At the PBEsol level, silica (SiO₂) (P6₂22) shows a volume of 13.8 Å³/atom. In experiments on it, the volume is 13.23 Å³/atom (diffraction).
At the PBE level, TaNb2PO10 (Pm) shows a volume of 15.7 Å³/atom.
According to PET-MAD-S 1.6 (machine-learned potential), PbSnBi₂ (P6̄m2) has a volume of 40.0 Å³/atom.
At the PET-OMAD-S (machine-learned potential) level, zinc blende Sn₀.₅Ge₀.₅ shows a volume of 28.5 Å³/atom.
According to r2SCAN, ordered Sn₀.₁₂₅Si₀.₃₇₅Ge₀.₅ (Pmm2) (-3% biaxial strain in the (001) plane) has a volume of 22.0 Å³/atom.
According to PBEsol, G-phase Zr₆Co₇Al₁₆ has a volume of 14.7 Å³/atom.
According to WC, Pd4SiGe3 (I4mm) (-1.6% uniaxial strain along [100]) has a volume of 15.1 Å³/atom.
According to PBE+D3(BJ), AuInCl₄ (C2/m) has a volume of 25.7 Å³/atom.
At the PBEsol level, SnSi₂ (I4̄m2) (+1.6% biaxial strain in the (110) plane) shows a volume of 24.9 Å³/atom.
According to MACE-MPA-0 (machine-learned potential), Li₂NbBiO₆ (R3) has a volume of 12.4 Å³/atom.
According to LDA, CoNiSi₄ (R3̄m) (+0.75% uniaxial strain along [0001]) has a volume of 12.4 Å³/atom.
At the PET-MAD-S 1.6 (machine-learned potential) level, AgIn (P3m1) shows a volume of 21.2 Å³/atom.
At the PBEsol level, MnCuAlSn (P4mm) (+3.6% biaxial strain in the (001) plane) shows a volume of 15.1 Å³/atom.
At the PET-OMat-S (machine-learned potential) level, Sr3Ni2O5 (Immm) (+1.2% biaxial strain in the (100) plane) shows a volume of 14.5 Å³/atom.
At the LDA level, cubic CsGeI3 (Pm-3m) shows a volume of 38.7 Å³/atom. When CsGeI3 (R3m) is measured, the volume is 42.79 Å³/atom (293 K, diffraction).
According to MEAM (force field), chromium (Cr) (I4̄3m) has a volume of 12.3 Å³/atom. Experiment gives Cr (Im-3m) a volume of 11.99 Å³/atom (diffraction).
At the LDA level, marcasite-type FeSe2 (Pnnm) (-1.2% uniaxial strain along [010]) (remark: doubtful) shows a volume of 15.6 Å³/atom. Measurements on unstrained FeSe2 (Pnnm) find a volume of 16.51 Å³/atom (148 K, diffraction).
At the PBE level, Sn₂HgSeTe₂ (P3̄m1) (-1.5% biaxial strain in the (0001) plane) shows a volume of 29.5 Å³/atom.
At the PBEsol level, NiSi₃P₄ (I4̄2m) (-0.75% biaxial strain in the (110) plane) shows a volume of 17.1 Å³/atom. In the lab, unstrained NiSi3P4 (I-42m) shows a volume of 17.22 Å³/atom (diffraction).
According to PET-OMat-S (machine-learned potential), Ba2LaRu3O9 (P-3m1) has a volume of 13.1 Å³/atom.
According to PBE+D3(BJ), WNbS3Te (P-6m2) has a volume of 19.3 Å³/atom.
According to rev-vdW-DF2, BePbF₄ (Pnma) has a volume of 14.5 Å³/atom. When it is measured, the volume is 12.91 Å³/atom (diffraction).
At the MACE-MPA-0 (machine-learned potential) level, Mn₄Co₄CN (P4/mmm) (at 1.5 GPa) shows a volume of 10.4 Å³/atom.
At the PBE+U level, Cs₃Fe₂F₉ (P6₃/mmc) shows a volume of 19.7 Å³/atom. Experiment gives it a volume of 18.45 Å³/atom (diffraction).